Compound  Space group  System  Theory  Result  experiment
ScAu2Al  Fm-3m  -  DFT (PBEsol)  C44 37.31 GPa; VRH Poisson's ratio 0.408; longitudinal sound speed in the polycrystalline material 3.846 km s⁻¹; aggregate shear-wave velocity VS 1.514 km s⁻¹; Debye temperature from elastic wave velocities 197.8 K  -
Nb2CSi  P-6m2  -  PET-OMAD-S (machine-learned potential)  C44 142.3 GPa; VRH Poisson's ratio 0.281; longitudinal sound speed in the polycrystalline material 6.912 km s⁻¹; aggregate shear-wave velocity VS 3.812 km s⁻¹; Debye temperature from elastic wave velocities 530.2 K  -
2H-copper aluminum dioxide  -  -  PET-OMAD-S (machine-learned potential)  C44 33.36 GPa; VRH Poisson's ratio 0.313; longitudinal sound speed in the polycrystalline material 7.415 km s⁻¹; aggregate shear-wave velocity VS 3.865 km s⁻¹; Debye temperature from elastic wave velocities 599.3 K  -
ZnCd2Se3  I-4m2  -  PET-OMAD-S (machine-learned potential)  C44 26.04 GPa; VRH Poisson's ratio 0.346; longitudinal sound speed in the polycrystalline material 3.773 km s⁻¹; aggregate shear-wave velocity VS 1.830 km s⁻¹; Debye temperature from elastic wave velocities 206.4 K  -
α-sodium cobalt oxide  -  -  DFT (PBEsol)  C44 76.93 GPa; VRH Poisson's ratio 0.246; longitudinal sound speed in the polycrystalline material 7.401 km s⁻¹; aggregate shear-wave velocity VS 4.296 km s⁻¹; Debye temperature from elastic wave velocities 675.0 K  -
B2 cobalt monoaluminide  -  at 12 gigapascals  DFT (PBE)  C44 168.9 GPa; VRH Poisson's ratio 0.259; longitudinal sound speed in the polycrystalline material 7.886 km s⁻¹; aggregate shear-wave velocity VS 4.497 km s⁻¹; Debye temperature from elastic wave velocities 670.7 K  CoAl (Pm-3m) at ambient pressure: Debye temperature 630 K (calorimetric, adiabatic low-temperature calorimetry)
magnesium germanium nitride (MgGeN2)  P3m1  -  PET-MAD-S 1.6 (machine-learned potential)  C44 66.61 GPa; VRH Poisson's ratio 0.245; longitudinal sound speed in the polycrystalline material 7.569 km s⁻¹; aggregate shear-wave velocity VS 4.396 km s⁻¹; Debye temperature from elastic wave velocities 635.1 K  -
TaWNbRu  F-43m  -  DFT (PBEsol)  C44 103.5 GPa; ħω_p (directional average) 3.717 eV; direction-averaged resistivity scaling figure of merit (ρ0λ) 16.78 10⁻¹⁶ Ω m²; VRH Poisson's ratio 0.302; longitudinal sound speed in the polycrystalline material 5.379 km s⁻¹; aggregate shear-wave velocity VS 2.866 km s⁻¹  -
indium monophosphide (InP)  -  at 6 gigapascals  DFT (PBEsol)  C44 43.20 GPa; VRH Poisson's ratio 0.350; longitudinal sound speed in the polycrystalline material 5.118 km s⁻¹; aggregate shear-wave velocity VS 2.456 km s⁻¹; Debye temperature from elastic wave velocities 287.0 K  InP (F-43m) at ambient pressure: C44 45.6 GPa, longitudinal speed of sound 5.16 km/s; InP (zincblende, F-43m): Poisson's ratio 0.369 (single crystal, 300 K, stress and transverse strain within {111} plane, from measured elastic constants, ultrasonic wave velocities); InP (zincblende, F-43m) at ambient pressure: transverse speed of sound 3.1 km/s (300 K), Debye temperature 321 K (300 K)
half-Heusler NiMgSb  -  -  DFT (PBEsol)  C44 48.80 GPa; VRH Poisson's ratio 0.275; longitudinal sound speed in the polycrystalline material 5.041 km s⁻¹; aggregate shear-wave velocity VS 2.807 km s⁻¹; Debye temperature from elastic wave velocities 354.4 K  -
AgCuAl2  P3m1  -  SevenNet-0 (machine-learned potential)  C44 37.51 GPa; VRH Poisson's ratio 0.374; longitudinal sound speed in the polycrystalline material 4.961 km s⁻¹; aggregate shear-wave velocity VS 2.228 km s⁻¹; Debye temperature from elastic wave velocities 300.9 K  -
CaCu5-type Cu5Y  -  -  PET-OMAD-S (machine-learned potential)  C44 44.77 GPa; VRH Poisson's ratio 0.321; longitudinal sound speed in the polycrystalline material 4.704 km s⁻¹; aggregate shear-wave velocity VS 2.415 km s⁻¹; Debye temperature from elastic wave velocities 331.9 K  -